crystal  space group  system  theory  remark  result  experiment
zinc-blende AlAs  F-43m  Si substituting for As, 1 in 16  r2SCAN  -  calculated width of the largest electronic gap close to EF 1.645 eV; calculated ε(lowest unoccupied) − ε(highest occupied) 0.000 eV  undoped AlAs (zincblende, F-43m): band gap 2.15 eV (298 K)
Mg4GeSiO8  P3m1  neutral O vacancy (site 3 of 4), 28-atom cell  LDA  -  calculated width of the largest electronic gap close to EF 3.201 eV; calculated ε(lowest unoccupied) − ε(highest occupied) 3.201 eV  -
ordered CdS0.2Te0.8  R3m  -  PBE  -  calculated width of the largest electronic gap close to EF 0.429 eV; calculated ε(lowest unoccupied) − ε(highest occupied) 0.429 eV  -
GaAlO3  R3c  -  PBE  -  calculated width of the largest electronic gap close to EF 3.653 eV; calculated ε(lowest unoccupied) − ε(highest occupied) 3.653 eV  GaAlO3 (alloy, R-3c): band gap 6.45 eV (film, XPS energy-loss onset)
gallium phosphide  R-3m  -  PBE  -  calculated width of the largest electronic gap close to EF 0.781 eV; calculated ε(lowest unoccupied) − ε(highest occupied) 0.781 eV  GaP (phase not stated): band gap 2.24 eV (indirect, fundamental absorption edge)
cubic tungsten(VI) oxide  -  neutral O monovacancy, 32-site supercell  PBE  doubtful: the moment doesn't fit the electron count, so bands are partly filled on this k-mesh  calculated width of the largest electronic gap close to EF 0.623 eV; calculated ε(lowest unoccupied) − ε(highest occupied) 0.000 eV  undoped WO3 (P21/c): band gap 2.6 eV (bulk)
fergusonite yttrium niobate  C2/c  N on the O site (4-fold site), 3.12% N substitution  HSE06@PBE  -  calculated width of the largest electronic gap close to EF 2.792 eV; calculated ε(lowest unoccupied) − ε(highest occupied) 2.054 eV; net spin magnetic moment per cell 1 μB; largest local magnetic moment (spin contribution) 0.243 μB  undoped YNbO4 (monoclinic fergusonite, C2/c): band gap 4.56 eV (powder, 300 K, diffuse reflectance)
ordered ZrSnS3.5Se0.5  Cm  -  r²SCANh  -  calculated width of the largest electronic gap close to EF 1.101 eV; calculated ε(lowest unoccupied) − ε(highest occupied) 1.101 eV  -